DFT results

Compound, Space group, System, Functional, Result, experimental value
Cu3 In2 O6 Sc1, "P-3m1, #164", same cell size and shape as Cu3In2AlO6, PBEsol, mean distance to the nearest neighbour 1.882 Å; mean distance from the Sc site to its 6 nearest neighbours 2.082 Å, -
In1 N3 Sc2, "I4/mmm, #139", -, HSE06, calculated smallest direct gap 1.670 eV, -
ordered BaZr0.5Ti0.5O3, "Fm-3m, #225", -, TPSS, calculated band gap 2.6 eV, "BaZr0.5Ti0.5O3 (alloy, Pm-3m): band gap = 3.3 eV (diffuse reflectance)"
As1 Au3, "Pm-3m, #221", -, PBE, volume 19 Å³/atom, -
trigermanium tetranitride, "I-43d, #220", at 15 GPa, r²SCAN, lattice constant a 6.661 Å; density 6.156 g/cm³; mean distance to the nearest neighbour 1.815 Å; mean distance from the Ge site to its 4 nearest neighbours 1.815 Å, Ge3N4 (phase not stated) at ambient pressure: density = 5.25 g/cm³ (300 K)
In5GaAsBi5, Pmm2, -, PBE+D3, volume 29 Å³/atom, -
CaSrTi2O6, Amm2, "-3% biaxial strain in the (001) plane, other dimensions held", PBE, mean electron effective mass 0.56 m_e, -
SrCoGeO4, Pnma, -, r²SCAN, largest spin moment on one atom 2.690 μB, -
Ni2 Pt1 Si4 Ti1, "Pm, #6", -, LDA, lattice constant a 5.577 Å; lattice constant b 3.056 Å; lattice constant c 6.242 Å; density 7.380 g/cm³; mean distance to the nearest neighbour 2.363 Å; β of the conventional cell 90.80 °, -
SnGe3Br8, P-6m2, -4.5% biaxial strain in the (0001) plane, HSE06@PBE, calculated smallest direct gap 2.547 eV, -
germanium(II) telluride, -, "free-standing 2D crystal, under an in-plane biaxial strain of -0.5%", PBEsol, electron affinity 3.5 eV, -
ordered Sn0.5Ge0.5O2, "P21/c, #14", under biaxial strain of -1.6% in the (001) plane, PBE+D3(BJ), calculated band gap 1.3 eV, -
Ag3 Sb1, "Pmm2, #25", "uniaxial ε_[001] = +2%, ε_⊥ = 0", r²SCAN, "density of states within about 0.2 eV of the Fermi level 0.281 states/eV per atom; mean Fermi velocity 9.306 10⁵ m/s; energy relative to the unstrained cell 2.352 meV/atom; uniaxial stress, positive in tension 1.848 GPa", -
Au6 C1 Si2, "P-62m, #189", at 16 GPa, PBEsol, volume 14 Å³/atom, -
Hf1 Mo1 Na2 O6, "R3, #146", -, PBEsol, volume 12 Å³/atom, -
δ-niobium(III) nitride, -, -, PBE, volume 11 Å³/atom, volume = 10.57 Å³/atom (diffraction)